First-principles data

Crystal; Space group; System; Method; Remark; Result; measured
Sr2NiAl; R3m; -; GGA-PBEsol; -; average volume per atom 31.2 A^3/atom; -
MgNi3S4; P-43m; in the MnNi3S4 lattice; r²SCAN; -; "⟨d_NN⟩ 2.261 Å; average nearest-neighbor distance at the 4-coordinate Mg site 2.326 Å"; -
NiCuIn4; P4/mmm; in the NiAgIn4 lattice; GGA-PBEsol; -; frequency of the lowest Γ-point optical mode (negative values denote imaginary frequencies) 60.14 cm^-1; -
NbCo5; P-62m; on the lattice of MnCo5; optB88-vdW; -; calculated energy gap 0.00 eV; -
La6P2Se3S; C2; -; BLYP; -; calculated energy gap 0.00 eV; -
MgTl2SiTe4; I-42m; -; AM05; -; Debye temperature Θ_D from the average sound velocity 137.0 K; -
ScV3B8; P6/mmm; -; r2SCAN+D3(BJ); -; average DOS within approximately ±0.4 eV of the Fermi level 0.287 states/eV per atom; -
BaGa2B2O7; R32; -; SevenNet-0+D3(BJ) (machine-learned potential); -; average volume per atom 15.9 A^3/atom; BaGa2B2O7 (Cmcm): volume 12.36 Å³/atom (diffraction)
Ca4Pd4ZnHg; C2/m; -; rev-vdW-DF2; -; average DOS within approximately ±0.2 eV of the Fermi level 0.421 states/eV per atom; -
MgHgTe2; P-4m2; (001)-plane biaxial strain: -0.5%; B3LYP+SOC; without LO-TO splitting; ω_max(Γ) 241 cm^-1; -
LiMgHgSb; F-43m; -; LDA; -; ΔH_f -0.41 eV/atom; -
tetragonal zircon bismuth vanadium tetraoxide; -; -; PET-OMat-S (machine-learned potential); -; "mean κ_lat (T = 300 K) 1.895 W/(m K); lattice thermal conductivity κ_⊥ (normal to c) at 300 K 1.474 W/(m K); κ_L,c(300 K) 2.735 W/(m K); average lattice thermal conductivity of the isotopically pure crystal at 300 K 1.896 W/(m K)"; BiVO4 (C2/c): thermal conductivity 1.74 W/(m K) (polycrystal, 96% dense, 295 K, laser flash diffusivity with DSC heat capacity)
LiCuZn2; P63/mmc; -; PET-MAD-S 1.6 (machine-learned potential); -; B_0 62 GPa; -
YSF; Pnma; -; GGA-PBEsol; -; "crystallographic density D_x 3.874 g/cm3; ⟨d_NN⟩ 2.408 Å; cell parameter a 11.44 Å; b-axis lattice constant 3.962 Å; lattice parameter c 5.296 Å; average nearest-neighbor distance at the 5-coordinate S site 2.793 Å"; YSF (hexagonal β, P63/mmc): density 3.97 g/cm³ (X-ray density)
GaAl2BN4; I-42m; (001)-plane biaxial strain: -2%; HSE; -; calculated minimum direct energy gap 4.508 eV; -
Mo2SbP; Pmn2_1; -; HSE; -; ΔH_f -0.23 eV/atom; -
YScAu2Ga2; P-3m1; -; GGA-PBEsol; -; ΔH_f -0.83 eV/atom; -
RhZnCu4; F-43m; -; HSE; -; "average DOS within approximately ±0.2 eV of the Fermi level 0.368 states/eV per atom; G_H 46.93 GPa; Young's modulus (Voigt–Reuss–Hill average) 126.7 GPa; elastic stiffness constant C11 191.5 GPa; elastic stiffness constant C12 114.9 GPa; elastic stiffness constant C44 53.76 GPa"; -
cubic double perovskite strontium aluminum tantalate; -; uniaxially strained by +1.2% along [001]; PET-OMat-S (machine-learned potential); without LO-TO splitting; ω_max(Γ) 829 cm^-1; -
PtNi2Ga; P4/mmm; -; HSEsol; -; average volume per atom 12.3 A^3/atom; -
YPd; Cmcm; uniaxially strained by +2.4% along [010]; MACE-MPA-0 (machine-learned potential); -; frequency of the lowest Γ-point optical mode (negative values denote imaginary frequencies) 84.63 cm^-1; -
Laves phase CsBi2; Fd-3m; -; MS2; doubtful; average DOS within approximately ±0.2 eV of the Fermi level 0.754 states/eV per atom; -
Li4Be4AsP3; Imm2; -; GGA-PBEsol; -; B_0 56 GPa; -
Mg2ZnCdSn2O8; Imm2; -; GGA-PBEsol; -; Debye temperature Θ_D from the average sound velocity 455.6 K; -
La2Cu2Sn; Immm; -; GGA-PBEsol; -; ΔH_f -0.43 eV/atom; -
Zr3NbTi4Ge4; Amm2; -; GGA-PBEsol; -; "average DOS within approximately ±0.4 eV of the Fermi level 0.805 states/eV per atom; G_H 69.27 GPa; Young's modulus (Voigt–Reuss–Hill average) 179.1 GPa; max. Γ phonon freq. (computed cell) 335.9 cm^-1; excess enthalpy over a mechanical mixture of I4/mmm NbTiGe and I4/mmm ZrTiGe -2.570 meV atom⁻¹; Poisson's ratio (Hill) 0.293"; -
Ca2InCuP2; P-6m2; in the Ca2AuCuP2 lattice; HSE; without LO-TO splitting; ω_max(Γ) 375 cm^-1; -
IrPd3Zn4; P4/mmm; -; r²SCAN; -; "phonon-limited basal-plane resistivity at 300 K 5.895 uOhm cm; phonon-induced electrical resistivity in the c direction at 300 K 8.014 uOhm cm; electron-phonon coupling constant λ 0.179; electronic mean free path ℓ at 300 K 25.82 nm"; -
V2AlZn5; C222; -; v2-sregTM; -; net magnetic moment μ 0.62 μ_B/atom; -
Na2CdCl4; Cmmm; -; evGW0@r2SCAN; -; calculated energy gap 6.94 eV; -
LuNi4Sn; F-43m; -; r²SCAN; -; "cell parameter a 6.927 Å; crystallographic density D_x 10.56 g/cm3; ⟨d_NN⟩ 2.585 Å"; a = 6.981 Å (diffraction)
Zr4CN2; I-4m2; -; PET-MAD-S 1.6 (machine-learned potential); -; average volume per atom 14.2 A^3/atom; -